formula & space group & system & experiment & method & remark & result \\
\hline
rock-salt sodium bromide & Fm$\bar{3}$m & ε$_{biax}$ = -2.4% in the (001) plane & unstrained NaBr (NaCl structure, Fm-3m): band gap 7.5 eV (approximate value) & HSE06@PBE & - & calculated smallest direct gap 5.418 eV \\
LaO$_{6}$Sc$_{2}$Y & Cm & +0.75% [100] uniaxial strain & - & PET-OMAD-S (machine-learned potential) & - & volume 13.1 Å³ per atom \\
Ag3SnP7 & P21/m & +3% biaxial strain in the (001) plane & unstrained Ag3SnP7 (P21/m): volume 19.82 Å³/atom (diffraction) & r²SCAN & - & volume 21.0 Å³ per atom \\
CdMg$_{2}$O$_{6}$Zn$_{3}$ & R3 & +2.4% [0001] uniaxial strain & - & GGA-PBEsol & - & calculated band gap 1.14 eV \\
LaAuGa3 & I-4m2 & - & - & PET-MAD-S 1.6 (machine-learned potential) & - & formation energy -0.71 eV per atom \\
AlB$_{5}$N$_{4}$P$_{2}$ & Amm2 & at p = 4.5 GPa & - & HSE06@PBE & - & calculated smallest direct gap 1.159 eV \\
cadmoselite (cadmium(II) selenide) & - & - & shear modulus 15 GPa (polycrystal, 298 K), Young's modulus 41 GPa (polycrystal, 298 K) & PET-OMat-S (machine-learned potential) & - & shear modulus (Hill average) 15.83 GPa; Young's modulus (Hill average) 42.53 GPa; energy relative to the zinc blende structure 0.14 meV/atom \\
Li$_{2}$NbO$_{6}$Ta & R3 & - & - & GGA-PBEsol & - & volume 11.1 Å³ per atom \\
titanium mononitride (TiN) & - & -2% [001] uniaxial strain & - & PW91 & without LO-TO splitting & highest zone-center phonon frequency 565 cm⁻¹ \\
Br$_{2}$IIn$_{3}$ & P$\bar{6}$m2 & - & - & SevenNet-0 (machine-learned potential) & - & bulk modulus 12 GPa \\
NiAg & Cmmm & - & - & revPBE & - & mean Fermi velocity 3.096 10⁵ m/s; largest spin moment on one atom 0.297 μB \\
2H-barium manganese trioxide & P6$_{3}$/mmc & - & ordered moment 1.31 μB (for Mn, 1.7 K, neutron powder diffraction) & rev-vdW-DF2 & not the ground state & largest spin moment on one atom 2.707 μB \\
barium zirconium trisulfide (BaZrS$_{3}$) & P6$_{3}$/mmc & - & BaZrS3 (distorted perovskite, Pnma): band gap 1.81 eV (ceramic, 300 K, photoluminescence) & HSE03 & - & calculated band gap 0.26 eV \\
CoNiO$_{4}$Pd$_{2}$ & C2/m & - & - & GGA-PBE & - & formation energy -0.77 eV per atom \\
InN$_{2}$Y & P4/nmm & +1.5% biaxial strain parallel to (001), zero out-of-plane strain & - & GGA-PBE & - & calculated band gap 0.74 eV \\
MoSi$_{8}$Ti$_{4}$W$_{3}$ & Pm & ε$_{biax}$ = -0.8% in the (010) plane & - & GGA-PBEsol & - & calculated band gap 0.00 eV \\
Bi$_{2}$Sb$_{2}$Se$_{3}$Te$_{3}$ & - & two-dimensional structure & - & GGA-PBEsol & - & ionization potential 5.37 eV \\
BiCl$_{5}$Li$_{2}$ & I4/m & - & - & HSE06@PBE & - & calculated smallest direct gap 3.055 eV \\
B$_{2}$Te$_{5}$ & I4/m & - & - & rev-vdW-DF2 & - & volume 27.0 Å³ per atom \\
Cd4Te3Se & P-43m & +1.5% biaxial strain in the (111) plane & - & LDA & - & lattice constant a 6.360 Å; density 5.887 g/cm³; mean distance to the nearest neighbour 2.702 Å; shortest distance from Se to its first shell of neighbours 2.652 Å; longest distance from Se to its first shell of neighbours 2.660 Å; strain normal to the (111) plane -1.323 % \\
ordered W$_{0.25}$Mo$_{0.75}$S$_{2}$ & Pmm2 & - & - & PBE+D3(BJ) & doubtful & mean electron effective mass 0.69 electron masses \\
Pb6SnS7 & R-3 & -1% uniaxial strain along [11-20] & - & GGA-PBE & - & volume 27.2 Å³ per atom \\
MoSTe & P3m1 & ε$_{biax}$ = +0.5% in the (0001) plane & - & PBE+D3(BJ) & - & lattice constant a 3.336 Å; lattice constant c 25.67 Å; density 6.860 g/cm³; mean distance to the nearest neighbour 2.542 Å; shortest distance from S to its first shell of neighbours 2.417 Å; longest distance from S to its first shell of neighbours 2.442 Å \\
NbO$_{7}$Y$_{3}$ & Cmmm & at p = 20 GPa & - & r²SCAN & - & calculated smallest direct gap 3.244 eV \\
O$_{7}$ScSi$_{2}$Y & C2 & +1.6% biaxial strain parallel to (100), zero out-of-plane strain & - & HSEsol & - & calculated band gap 6.53 eV \\
Ru4GeSi3 & R3 & - & - & SevenNet-0 (machine-learned potential) & - & elastic constant C44 33.48 GPa \\
delafossite silver indium oxide & - & ε$_{biax}$ = -1% in the (0001) plane & unstrained AgInO2 (R-3m): volume 14.63 Å³/atom (diffraction) & GGA-PBEsol & - & volume 14.4 Å³ per atom \\
Cl$_{12}$Cs$_{4}$GeHf & R$\bar{3}$m & - & - & rSCAN & doubtful: it includes the strain energy of another functional's geometry & formation energy -1.98 eV per atom \\
GeSnO4 & I41md & - & - & GGA-PBE & - & density 6.338 g/cm³; mean distance to the nearest neighbour 1.934 Å; lattice constant a 6.601 Å; lattice constant c 6.141 Å; mean distance from the Sn site to its 6 nearest neighbours 2.061 Å \\
ordered W$_{0.5}$Mo$_{0.5}$Te$_{2}$ & P$\bar{6}$m2 & - & - & rev-vdW-DF2 & - & mean electron effective mass 0.46 electron masses \\
ordered Mg$_{0.5}$Zn$_{0.5}$Se & P3m1 & +2.4% biaxial strain parallel to (0001), zero out-of-plane strain & - & GGA-PBE & - & mean distance to the nearest neighbour 2.547 Å; shortest distance from Zn to its first shell of neighbours 2.509 Å; longest distance from Zn to its first shell of neighbours 2.573 Å \\
D03-ordered triiron aluminide & - & at p = 5 GPa & Fe3Al (Fm-3m) at ambient pressure: saturation moment per atom 1.3 μB & LDA & - & net magnetic moment 1.36 μB per atom \\